[r2SCAN+rVV10] Rb2BeGeSe4 (space group Fddd, no. 70): calculated minimum direct band gap = 2.16 eV
[r2SCAN shifted to the HSE06 gap] Zr2ON2 (space group P1, no. 1): refractive index extrapolated to infinite wavelength = 2.57, high-frequency dielectric constant = 6.61, real refractive index (589 nm) = 2.70, birefringence in the long-wavelength limit = 0.038, birefringence (λ = 589 nm) = 0.049, reciprocal dispersive power = 15
[DFT (r2SCAN)] Ce2Rh3Si5 (space group Ibam, no. 72) (remark: metallic, and in good metals electrons carry most of the heat): B/G ratio = 1.96, longitudinal elastic wave velocity (v_l) = 5.71 km s⁻¹, transverse speed of sound = 3.14 km s⁻¹, average acoustic velocity = 3.50 km s⁻¹, Debye temperature θ_D = 406 K, amorphous limit of the lattice thermal conductivity = 1.0 W m-1 K-1 [lab value: Debye temperature = 375 K (orthorhombic U2Co3Si5-type, calorimetric, low-temperature heat capacity)]
[DFT (r2SCAN)] Sc5Tc2O12 (space group C2/m, no. 12): valence band effective density of states N_v at room temperature = 3.8e+20 cm⁻³, energy offset ΔE to the next same-spin valence band = 0.00 eV, energy offset to the valence-band maximum of the other spin channel = 0.20 eV